formula, symmetry, system, method, remark, result, lab value
SnSi3C4, Amm2, -, GFN1-xTB (tight binding), -, volume 11.7 Å³/atom, -
Ge3Si3N8, R3, -, PET-OMAD-S (machine-learned potential), -, volume 10.4 Å³/atom, -
ordered BiOCl0.75Br0.25, "Amm2, no. 38", -, PBE+D3(BJ), -, formation energy -1.37 eV/atom, -
α-MnS, "Fm-3m, no. 225", +1.2% biaxial strain in the (001) plane, rev-vdW-DF2, not the ground state, "density of states within about 0.2 eV of the Fermi level 0.603 states/eV per atom; mean Fermi velocity 5.372 10⁵ m/s; spin polarisation near the Fermi level -16.54 %; largest spin moment on one atom 3.955 μB; energy relative to the unstrained cell 2.310 meV/atom; mean in-plane stress, positive in tension 2.058 GPa", "unstrained MnS (Fm-3m): ordered moment = 4.54 μB (powder, for Mn, 4.2 K, neutron diffraction)"
V6SiAs, Pm-3, -, PET-OMAD-S (machine-learned potential), -, shear modulus (Hill average) 95.57 GPa; Young's modulus (Hill average) 244.9 GPa; elastic constant C11 327.5 GPa; elastic constant C12 116.0 GPa; elastic constant C44 89.31 GPa; Poisson's ratio (Hill average) 0.281, -
CaCo2PAs, "I4mm, no. 107", -, MACE-MPA-0 (machine-learned potential), doubtful: it relaxed to a cell whose proportions differ from the given one's by over 8%, lowest optical phonon at the zone centre (negative if imaginary) 136.4 cm⁻¹, -
SnI4, "P-43m, no. 215", -, r²SCAN+D3(BJ), -, volume 46.6 Å³/atom, SnI4 (Pa-3): volume = 46.07 Å³/atom (diffraction)
GeBi2Te4, -, "sheet, +1.5% biaxial strain in its plane", PBEsol, doubtful, ionization energy 5.38 eV, -
ordered Hf0.5Ti0.5O2, "Pmn21, no. 31", at 10 GPa, PBE, doubtful, mean electron effective mass 1.47 m_e, -
CoAu2AgSn4, "P2/m, no. 10", -, PBEsol, -, volume 20.6 Å³/atom, -
MgS, "P63mc, no. 186", +2.4% biaxial strain in the (0001) plane, LDA, -, lattice constant a 4.068 Å; lattice constant c 12.54 Å; density 2.084 g/cm³; mean distance to the nearest neighbour 2.435 Å; shortest distance from Mg to its first shell of neighbours 2.428 Å; longest distance from Mg to its first shell of neighbours 2.455 Å, unstrained MgS (Fm-3m): density = 2.68 g/cm³ (pycnometry)
AlB5N6, "P3m1, no. 156", -, rev-vdW-DF2, doubtful: it includes the strain energy of another functional's geometry, formation energy -0.90 eV/atom, -